Calculated properties

CaPtSi (calcium platinum silicide) (P4/nmm, tetragonal) was studied in PET-OMat-S (machine-learned potential), where its V/N equals 21 Å3/atom. Nb6TeS (P-3, trigonal) (superlattice period 3 + 3) was studied in HSE06, where its V/N equals 17 Å3/atom. Within r2SCAN+rVV10, CuAl2-type Cr2B is found to have a V/N of 9 Å3/atom. Experiment gives it a volume of 9.67 Å³/atom (diffraction). NiGe (P6/mmm) was studied in PBEsol, where its V/N equals 14 Å3/atom. When NiGe (Pnma) is measured, the volume is 13.40 Å³/atom (diffraction). Within HSE06, HfTiInAl intermetallic (P4mm, tetragonal) is found to have a V/N of 19 Å3/atom. Within r²SCAN, MnCoN2 (manganese cobalt nitride) (P-4m2, tetragonal) (superlattice period 2 + 2) is found to have a V/N of 9 Å3/atom. Sc2Ru3Co intermetallic (R-3m, rhombohedral) was studied in HSE06, where its V/N equals 16 Å3/atom. Within PBEsol, KRbBr2F2 (Cmme, orthorhombic) (superlattice period 2 + 2) is found to have a V/N of 25 Å3/atom. ScCoBC (Pmm2, orthorhombic) (superlattice period 1 + 1) was studied in HSE06, where its V/N equals 11 Å3/atom. FrCsPtH2 (P4/nmm) (4 + 4 superlattice) was studied in PBEsol, where its V/N equals 25 Å3/atom. Ba4Sr6PdPt intermetallic (Pmmm, orthorhombic) (superlattice period 1 + 1) was studied in PBEsol, where its V/N equals 47 Å3/atom. Within r²SCAN, TiTaCo intermetallic (Fmmm, orthorhombic) is found to have a V/N of 15 Å3/atom.